First-principles data

formula & symmetry & system & observed & theory & remark & result \\
\hline
BiSbSeTe2 & - & 2D sheet, bilayer, 180° twist, Te on top of Sb & - & MACE-MPA-0+D3(BJ) (machine-learned potential) & - & binding energy of the two layers 0.422 J/m² \\
Li2BaSi & Pmmn, No. 59 & - & - & PET-MAD-S 1.6 (machine-learned potential) & - & formation energy -0.3 eV per atom \\
ordered Sc0.5Al0.5N & P4/mmm, No. 123 & - & - & SevenNet-0 (machine-learned potential) & - & formation energy -1.5 eV per atom \\
Hf2MoWN4 & P-6m2 & 1 + 1 superlattice & - & PET-MAD-S 1.6 (machine-learned potential) & - & shear modulus (Hill average) 162.5 GPa; Young's modulus (Hill average) 403.1 GPa; elastic constant C11 482.6 GPa; elastic constant C12 199.1 GPa; elastic constant C13 109.6 GPa; elastic constant C33 527.5 GPa \\
ZrMoN2 & P-6m2, No. 187 & - & - & r2SCAN meta-GGA & - & density of states within about 0.4 eV of the Fermi level 0.395 states/eV per atom \\
ordered Zr0.5Ti0.5Br & - & 2D sheet, parallel bilayer, Br-on-Ti stacking & - & DFT-LDA & doubtful & work function 4.4 eV \\
ε-TiH2 & I4/mmm & - & volume = 7.25 Å³/atom (diffraction) & DFT (PBEsol) & - & volume 7 Å³ per atom \\
TiPtSi2 & Pmn2_1, No. 31 & - & - & DFT (PBE) & - & density of states within about 0.4 eV of the Fermi level 0.398 states/eV per atom \\
HfTiSiGe & Pmma & 2 + 2 superlattice & - & PET-MAD-S 1.6 (machine-learned potential) & - & volume 17 Å³ per atom \\
Sr2ZrTiO6 & P4/mmm & 1 + 1 superlattice & - & rigid-ion Morse (force field) & - & volume 13 Å³ per atom \\
CsRbSe & P4/nmm, No. 129 & periodic 1/1 multilayer & - & DFT (PBEsol) & - & formation energy -1.1 eV per atom \\
TaNbCN & P3m1, No. 156 & periodic 2/2 multilayer & - & DFT (PBE) & - & volume 11 Å³ per atom \\
InS & - & 2D sheet, bilayer, 0° twist, S atop S & - & PBEsol+D3(BJ) & - & ionization energy 6.1 eV \\
SnS2 & - & 2D sheet, bilayer, 0° twist, S atop S & - & DFT-LDA & - & ionization energy 6.8 eV \\
Li2FeO2 & P-3m1, No. 164 & - & - & PET-OMat-S (machine-learned potential) & - & volume 9 Å³ per atom \\
CsSnClBr2 & P4/mmm & - & - & DFT (PBEsol) & doubtful: it includes the strain energy of another functional's geometry & formation energy -1.4 eV per atom \\